{"compound": "Sc2InGaO6", "space_group": "R3", "method": "MACE-MPA-0+D3(BJ) (machine-learned potential)", "volume per atom [Å^3/atom]": 11.5}
{"compound": "ordered Hf0.5Ti0.5O2", "space_group": "Pmc21", "system": "under biaxial strain of -0.75% in the (100) plane", "method": "r2SCAN meta-GGA", "volume per atom [Å^3/atom]": 18.2}
{"compound": "GaNO4", "space_group": "P3221", "method": "SevenNet-l3i5 (machine-learned potential)", "volume per atom [Å^3/atom]": 10.7}
{"compound": "Cd3Hg3S5Se", "space_group": "P3m1", "system": "under biaxial strain of -2% in the (0001) plane", "method": "Stillinger-Weber (force field)", "volume per atom [Å^3/atom]": 24.8}
{"compound": "LuCoGa5", "space_group": "P4/mmm", "method": "GGA-PBE", "volume per atom [Å^3/atom]": 17.0}
{"compound": "Hg4SSe3", "space_group": "P3m1", "system": "-2.4% biaxial strain in the (0001) plane", "method": "AM05", "volume per atom [Å^3/atom]": 27.2}
{"compound": "Cu2PbTiO4", "space_group": "I-4m2", "method": "GGA-PBE", "volume per atom [Å^3/atom]": 13.2}
{"compound": "Ta2MoN3", "space_group": "P-6m2", "system": "at 4 GPa", "method": "DFT-LDA", "volume per atom [Å^3/atom]": 10.1}
{"compound": "PbCaTi2O6", "space_group": "P4/mmm", "method": "DFT-LDA", "volume per atom [Å^3/atom]": 11.4}
{"compound": "ZnSe", "system": "under biaxial strain of -1.5% in the (001) plane", "method": "GGA-PBE", "volume per atom [Å^3/atom]": 23.9, "measured": "unstrained ZnSe (F-43m): volume = 22.76 Å³/atom (diffraction)"}
{"compound": "cubic ZrO2", "system": "at 9 GPa", "method": "GGA-PBEsol", "volume per atom [Å^3/atom]": 10.5, "measured": "ZrO2 (Fm-3m) at ambient pressure: volume = 10.99 Å³/atom (diffraction)"}
{"compound": "AgSn", "space_group": "Pmmn", "method": "r2SCAN meta-GGA", "remark": "doubtful: it relaxed to a cell whose proportions differ from the given one's by over 8%", "volume per atom [Å^3/atom]": 22.0}